DFT results

Formula	Space group	Case	measured	Method	Remark	Average volume per atom [Å³ per atom]
Li9Ge4	P63/mmc	-2.4% uniaxial strain along [0001]	unstrained Li9Ge4 (Cmcm): volume 16.61 Å³/atom (diffraction)	GGA-PBE	-	15
TaVS5	I4mm	-	-	PET-MAD-S 1.6 (machine-learned potential)	-	32
Al4PAs2Sb	Pmm2	-	-	PET-MAD-S 1.6+D3(BJ) (machine-learned potential)	-	23
RhNiAl2	P4/mmm	-	-	MACE-MPA-0 (machine-learned potential)	-	13
Sn₃Ge₂C₉	R3m	-	-	rev-vdW-DF2	-	12
InGa2As3	I-4m2	-	-	GFN1-xTB (tight binding)	-	25
AlGa₇P₃As₅	Cm	under uniaxial strain of -3% in the [001] direction	-	GGA-PBE	-	22
LiBaAs	P-6m2	-1.2% biaxial strain in the (0001) plane	-	GGA-PBEsol	-	26
AgW	Cmmm	-	-	MACE-MPA-0 (machine-learned potential)	doubtful: it relaxed to a cell whose proportions differ from the given one's by over 8%	17
w-BN	P63mc	-	BN (F-43m): volume 5.91 Å³/atom (diffraction)	PET-OMAD-S+D3(BJ) (machine-learned potential)	-	6
rock-salt YP	Fm-3m	-	volume 22.69 Å³/atom (diffraction)	GGA-PBEsol	-	22
NbSeTe	P3m1	-	-	PBE+D3(BJ)	-	23
Zr₂HfCN₂	P3m1	-	-	GGA-PBEsol	-	12
NbTiHf₂N₄	R3m	+1% biaxial strain parallel to (0001)	-	PET-OMAD-S (machine-learned potential)	-	11
Zn₇S₃Se₂Te₂	Imm2	-	-	Stillinger-Weber (force field)	-	23
CaMg3H8	Immm	at 3 GPa	-	GGA-PBEsol	-	11
B2 AgLi	-	-	volume 15.90 Å³/atom (diffraction)	PET-OMat-S (machine-learned potential)	-	16
ScBaSiH	P-6m2	-	-	GGA-PBEsol	-	22
ZnTe	F-43m	-	volume 28.22 Å³/atom (diffraction)	PET-MAD-S 1.6 (machine-learned potential)	-	29
SnPbBa₂O₆	P4/mmm	-1.5% biaxial strain parallel to (001)	-	GGA-PBEsol	-	15
SbBN₂	R3m	-	-	r²SCAN	-	11
SnCd₂GeO₆	R3	-	-	GGA-PBE	-	12
NiPtZr₂	Amm2	-	-	PET-OMAD-S (machine-learned potential)	-	18
zinc-blende CdTe	-	+1% biaxial strain parallel to (111)	unstrained CdTe (F-43m): volume 34.01 Å³/atom (diffraction)	PET-MAD-S 1.6+D3(BJ) (machine-learned potential)	-	35
Cd₃Mg₃Sb₄	P-42m	at 6 GPa	-	GGA-PBEsol	-	26
ZrHfN	Pm	-1.5% biaxial strain parallel to (001)	-	PET-OMat-S (machine-learned potential)	-	16
TaO₂F	P4/mmm	under uniaxial strain of -2.4% in the [001] direction	-	PET-MAD-S 1.6 (machine-learned potential)	-	15
Sc₂GeSiO₇	Cm	+1.5% biaxial strain parallel to (001)	-	GGA-PBEsol	-	12
Li4TeSeO8	Amm2	+3% biaxial strain in the (001) plane	-	GGA-PBEsol	-	12
PbBaAsI	Pmm2	-	-	PW91	-	51
Pt₂Ge₃	Pnma	-	-	r²SCAN	-	18
SnGe₃	P3m1	-	-	GFN1-xTB (tight binding)	-	26